Calculated properties

r2SCAN+U gives MnPt2O6 in Pnnm a formation energy from the elements of -1.08 eV/atom. r²SCAN gives a neutral vacant copper site (Va_Cu) in La₂CuAu₃ in Imm2 (Cu-rich chemical potentials) a defect formation energy of 0.42 eV. r2SCAN+U predicts that Sr₂NiMoO₆ in I4/m has a maximum on-site magnetic moment of 1.70 μB, a saturation magnetic polarisation J_s of 0.00 T and an energy of the lowest non-ferromagnetic order relative to the ferromagnetic state of -17 meV per magnetic atom. When it is measured, the ordered moment is 1.88 μB (for Ni, 20 K, neutron powder diffraction). r²SCAN gives Ta₂Pt₂C in P3̄m1 a formation energy from the elements of -0.56 eV/atom. r²SCAN predicts that a Mn₂Co₃Al(001) slab in Cmmm has a specific surface energy of 2.27 J/m^2. r²SCAN gives a Tm₃Pd₃Ga₈(121) slab in Immm a work function of 4.20 eV. r²SCAN gives a Ba₂IrO₄(001) slab in I4/mmm a specific surface energy of 0.42 J/m^2. HSE predicts that M-type HoTaO₄ (remark: 4f levels left out) has a theoretical energy band gap of 5.73 eV. r²SCAN gives a Ti₆In₂Al₂N₃(0001) slab in R3̄m a specific surface energy of 0.67 J/m^2. r2SCANh predicts that La₃AuMo₆O₂₄ in P1 has a theoretical minimum direct band gap of 2.87 eV, a theoretical fundamental gap including spin–orbit effects of 2.89 eV, a density ρ of 5.04 g/cm³ and a formation energy ΔE_cp relative to the most competing phases of 46 meV per atom. HSE gives MgHfO₃ in R3c a theoretical minimum direct band gap of 6.93 eV, a density ρ of 7.32 g/cm³ and a formation energy ΔE_cp relative to the most competing phases of 29 meV per atom. r²SCAN gives NaFe₁₀Co₁₂Bi₂ in Pmmm (remark: the magnetic order is undecided) a maximum on-site magnetic moment of 3.09 μB, a saturation magnetic polarisation J_s of 1.71 T, an absolute value of the spin polarization at E_F of 9 % and an energy of the lowest non-ferromagnetic order relative to the ferromagnetic state of 0.0 meV per magnetic atom. r²SCAN gives LaUS2 in R-3m a volume of 23.9 Å³/atom. HSE gives RbK₃Cu₁₂Se₈ in R3̄m a theoretical minimum direct band gap of 2.03 eV. HSE predicts that MgZnAl₂GeTe₃ in P2₁ has a theoretical minimum direct band gap of 1.98 eV, a density ρ of 4.29 g/cm³ and a formation energy ΔE_cp relative to the most competing phases of 38 meV per atom. r²SCAN gives Co₃Ni₂Pt in C2 a density ρ of 11.72 g/cm³, a formation energy ΔE_cp relative to the most competing phases of 38 meV per atom, an E_coh per atom of 4.91 eV/atom and a density of states at the Fermi energy of 0.59 per eV per atom.